ZrMnO₃ in R3c was studied in r2SCAN+U, where its bulk modulus B0 equals 176 GPa. Mo₆NbS₈ in R3̄ was studied in DFT-r2SCAN, where its bulk modulus B0 equals 105 GPa. Within DFT-r2SCAN, AlZnRhSc in F4̄3m is found to have a bulk modulus B0 of 135 GPa. Within DFT-r2SCAN, U2NiIr3 in P63/mmc is found to have a bulk modulus B0 of 198 GPa. In the lab, RuO2 (P42/mnm) shows a bulk modulus of 270 GPa (single crystal, high-pressure single-crystal X-ray diffraction). rutile RuO₂ (no spin) was studied in DFT-r2SCAN, where its bulk modulus B0 equals 285 GPa. Within DFT-r2SCAN, GaCo₂As in P6̄m2 is found to have a bulk modulus B0 of 162 GPa. FeLiGe in F4̄3m was studied in DFT-r2SCAN, where its bulk modulus B0 equals 61 GPa. Within DFT-r2SCAN, Y2PtAs2 in Ibam is found to have a bulk modulus B0 of 95 GPa. Within DFT-r2SCAN, RuFeVGe in F4̄3m is found to have a bulk modulus B0 of 212 GPa. Within r2SCAN+U, Ba3ZrMo2O9 in C2 is found to have a bulk modulus B0 of 168 GPa. MnPtCu in Pmm2 was studied in DFT-r2SCAN, where its bulk modulus B0 equals 172 GPa. Within DFT-r2SCAN, Ir2MnSn in Cmmm is found to have a bulk modulus B0 of 211 GPa. Within DFT-r2SCAN, CuNiCoCrH₄ in Cm is found to have a bulk modulus B0 of 141 GPa. Zn4CoMnGe3Te9 in Cm was studied in DFT-r2SCAN, where its bulk modulus B0 equals 43 GPa. Within r2SCAN+U, TaV3O8 in C2 is found to have a bulk modulus B0 of 219 GPa. Within DFT-r2SCAN, NiMnAs in Pnma is found to have a bulk modulus B0 of 126 GPa. V₂Ga₂S₅ in R3̄m was studied in DFT-r2SCAN, where its bulk modulus B0 equals 33 GPa. Within DFT-r2SCAN, Ir₆Zr₂B in Fm3̄m is found to have a bulk modulus B0 of 292 GPa. Within r2SCAN+U, Ga3MoO6 in P21/m is found to have a bulk modulus B0 of 174 GPa. Within DFT-r2SCAN, FeRuSi in Cmcm is found to have a bulk modulus B0 of 218 GPa. AlFe₂Si in P2₁ was studied in DFT-r2SCAN, where its bulk modulus B0 equals 166 GPa. Within DFT-r2SCAN, Cr₂C in P3̄m1 is found to have a bulk modulus B0 of 147 GPa. Mn₃Mo₄Er₂B₆ in R3̄m was studied in DFT-r2SCAN, where its bulk modulus B0 equals 150 GPa. Within r2SCAN+U, Bi4Fe3O12 in I-43d is found to have a bulk modulus B0 of 44 GPa. VK₂O₂S in Cmcm was studied in r2SCAN+rVV10, where its bulk modulus B0 equals 47 GPa. Within DFT-r2SCAN, LiGeBO3 in Cc is found to have a bulk modulus B0 of 43 GPa. BiCdLi in P6₃mc was studied in r2SCAN+D4, where its bulk modulus B0 equals 34 GPa. Sn₃InSb in C2/m was studied in DFT-r2SCAN, where its bulk modulus B0 equals 41 GPa. Pt₆Ni₄LaCa in P6/mmm was studied in DFT-r2SCAN, where its bulk modulus B0 equals 171 GPa. Experiment gives MgSe (Fm-3m) a bulk modulus of 62.8 GPa (powder, energy-dispersive X-ray diffraction under pressure). Within r2SCAN+rVV10, zincblende MgSe in F4̄3m is found to have a bulk modulus B0 of 51 GPa. LuCrCoSi2 in P4/nmm was studied in DFT-r2SCAN, where its bulk modulus B0 equals 132 GPa. Pd₂Sc₅Sb in I4/mcm was studied in DFT-PBEsol, where its bulk modulus B0 equals 88 GPa.